Simulation summary

Formula, Symmetry, System, Theory, Remark, Result, observed
chromium molybdenum silicide (Cr3Mo3Si2), "R-3, no. 148", P = 2.5 GPa, r²SCAN, -, lattice constant a 6.639 Å; lattice constant c 16.19 Å; density 8.062 g/cm³; mean distance to the nearest neighbour 2.356 Å; shortest distance from Cr to its first shell of neighbours 2.215 Å; longest distance from Cr to its first shell of neighbours 2.364 Å, -
C2H2BClF3N, "P-1, no. 2", P = 1 GPa, r2SCAN+D3(BJ), -, lattice constant a 7.252 Å; lattice constant b 7.266 Å; lattice constant c 8.939 Å; density 2.086 g/cm³; mean distance to the nearest neighbour 1.282 Å; shortest distance from N to its first shell of neighbours 1.141 Å, -
intermetallic Zr3Pd5, "P4/mmm, no. 123", uniaxial [110] strain of +0.75%, r²SCAN, -, lattice constant a 3.474 Å; lattice constant c 11.70 Å; density 9.475 g/cm³; mean distance to the nearest neighbour 2.792 Å; shortest distance from Pd to its first shell of neighbours 2.754 Å; longest distance from Pd to its first shell of neighbours 2.961 Å, -
palladium thallium fluoride (PdTl2F6), "P-3m1, no. 164", -, r²SCAN, -, lattice constant a 5.889 Å; lattice constant c 4.715 Å; density 7.378 g/cm³; mean distance to the nearest neighbour 2.138 Å, -
intermetallic MnPtZn2, "P4/mmm, no. 123", P = 2.5 GPa, r²SCAN, -, lattice constant a 3.787 Å; lattice constant c 3.905 Å; density 11.29 g/cm³; mean distance to the nearest neighbour 2.678 Å; mean distance from the Zn site to its 12 nearest neighbours 2.706 Å, -
Mg3N2, P-3m1, +3% biaxial strain in the (11-20) plane, HSE06, -, lattice constant a 3.474 Å; lattice constant c 5.814 Å; density 2.829 g/cm³; mean distance to the nearest neighbour 2.126 Å; shortest distance from Mg to its first shell of neighbours 2.058 Å; longest distance from Mg to its first shell of neighbours 2.515 Å, unstrained Mg3N2 (Ia-3): density 2.71 g/cm³ (specific gravity)
In3Al2Sb3As2, Cm, at 1 GPa, HSE06, -, lattice constant a 14.47 Å; lattice constant b 4.359 Å; lattice constant c 10.63 Å; density 5.195 g/cm³; mean distance to the nearest neighbour 2.572 Å; shortest distance from As to its first shell of neighbours 2.450 Å, -
intermetallic MnPt3Ni4, "P4/mmm, no. 123", -, GGA-PBEsol, not the ground state, lattice constant a 2.685 Å; lattice constant c 13.91 Å; density 14.49 g/cm³; mean distance to the nearest neighbour 2.553 Å; shortest distance from Pt to its first shell of neighbours 2.596 Å; longest distance from Pt to its first shell of neighbours 2.685 Å, -
intermetallic UCo2Ni2Sn, "Imm2, no. 44", -, GGA-PBEsol, -, lattice constant a 4.797 Å; lattice constant b 4.950 Å; lattice constant c 6.898 Å; density 12.00 g/cm³; mean distance to the nearest neighbour 2.544 Å, -
C4H12F4O2Se2Sn2, "P-1, no. 2", -, HSE06+D3, -, lattice constant a 5.848 Å; lattice constant b 7.631 Å; lattice constant c 7.940 Å; density 2.933 g/cm³; mean distance to the nearest neighbour 1.409 Å; shortest distance from O to its first shell of neighbours 1.712 Å, -
zinc vanadium selenide (Zn2VSe4), "I-4, no. 82", +2.4% isotropic strain within the (001) plane, r²SCAN, -, lattice constant a 5.709 Å; lattice constant c 10.65 Å; density 4.761 g/cm³; mean distance to the nearest neighbour 2.392 Å; shortest distance from V to its first shell of neighbours 2.361 Å; longest distance from V to its first shell of neighbours 2.361 Å, -
Ba3SrFe2O9, P-3m1, -, GGA-PBEsol, -, lattice constant a 5.658 Å; lattice constant c 7.341 Å; density 6.162 g/cm³; mean distance to the nearest neighbour 2.045 Å, -
β-Pu2O3, -, -, GGA-PBEsol, -, lattice constant a 3.723 Å; lattice constant c 5.834 Å; density 12.71 g/cm³; mean distance to the nearest neighbour 2.318 Å, "a = 3.841, c = 5.958 Å (β, hexagonal), density 11.47 g/cm³ (β, theoretical (X-ray) density)"
intermetallic Co7In, "Fm-3m, no. 225", P = 5 GPa, GGA-PBEsol, -, lattice constant a 7.105 Å; density 9.765 g/cm³; mean distance to the nearest neighbour 2.512 Å; shortest distance from In to its first shell of neighbours 2.512 Å; longest distance from In to its first shell of neighbours 2.512 Å; change in volume -2.347 %, -
In2Bi2Sb2Te9, "C2/m, no. 12", -, r2SCAN+D3(BJ), -, lattice constant a 22.35 Å; lattice constant b 4.310 Å; lattice constant c 10.56 Å; density 6.822 g/cm³; mean distance to the nearest neighbour 2.984 Å; β of the conventional cell 102.5 °, -
monoclinic BaBiO3, C2/m, +3% biaxial strain in the (001) plane, r²SCAN, -, lattice constant a 10.97 Å; lattice constant b 6.342 Å; lattice constant c 6.176 Å; density 7.624 g/cm³; mean distance to the nearest neighbour 2.275 Å; shortest distance from Ba to its first shell of neighbours 2.688 Å, "BaBiO3 (monoclinic distorted perovskite, C2/m): a = 6.182, b = 6.136, c = 8.663 Å (ceramic, 300 K, X-ray powder diffraction, on the paper's own axes); unstrained BaBiO3 (orthorhombic): density 7.88 g/cm³"
intermetallic ZrTiIr, "Imma, no. 74", +0.5% isotropic strain within the (001) plane, r²SCAN, -, lattice constant a 5.406 Å; lattice constant b 5.541 Å; lattice constant c 7.057 Å; density 10.41 g/cm³; mean distance to the nearest neighbour 2.725 Å; shortest distance from Ir to its first shell of neighbours 2.619 Å, -
magnesium silver tin selenide (MgAg2SnSe4), "I-42m, no. 121", -, HSE06, -, lattice constant a 5.943 Å; lattice constant c 12.49 Å; density 5.079 g/cm³; mean distance to the nearest neighbour 2.584 Å; shortest distance from Se to its first shell of neighbours 2.550 Å; longest distance from Se to its first shell of neighbours 2.660 Å, -
barium zinc oxide (Ba2ZnO3), "Immm, no. 71", uniaxial [100] strain of -1%, HSE06, -, lattice constant a 3.686 Å; lattice constant b 4.283 Å; lattice constant c 13.26 Å; density 6.155 g/cm³; mean distance to the nearest neighbour 2.237 Å; shortest distance from Ba to its first shell of neighbours 2.686 Å, -
Sn3Ge2Si, "P3m1, no. 156", -1.5% isotropic strain within the (0001) plane, r²SCAN, -, lattice constant a 4.233 Å; lattice constant c 21.46 Å; density 5.280 g/cm³; mean distance to the nearest neighbour 2.580 Å; shortest distance from Ge to its first shell of neighbours 2.399 Å; longest distance from Ge to its first shell of neighbours 2.665 Å, -
barium cobalt arsenide (BaCo6As2), "P4/mmm, no. 123", +1.6% isotropic strain within the (001) plane, GGA-PBEsol, -, lattice constant a 3.748 Å; lattice constant c 9.587 Å; density 7.901 g/cm³; mean distance to the nearest neighbour 2.442 Å; shortest distance from As to its first shell of neighbours 2.315 Å; longest distance from As to its first shell of neighbours 2.315 Å, -
Cd2SSe, "Fddd, no. 70", -, HSE06, -, lattice constant a 5.580 Å; lattice constant c 11.14 Å; density 6.434 g/cm³; mean distance to the nearest neighbour 2.725 Å, -
Ba2Zn2GeSn, P-6m2, -, r²SCAN, -, lattice constant a 4.560 Å; lattice constant c 9.909 Å; density 5.553 g/cm³; mean distance to the nearest neighbour 2.939 Å; shortest distance from Zn to its first shell of neighbours 2.633 Å; longest distance from Zn to its first shell of neighbours 2.633 Å, -
calcium vanadium oxide (Ca2V3O8), "C2/m, no. 12", -, HSE06, -, lattice constant a 11.15 Å; lattice constant b 6.170 Å; lattice constant c 4.859 Å; density 3.849 g/cm³; mean distance to the nearest neighbour 1.909 Å; β of the conventional cell 111.3 °, -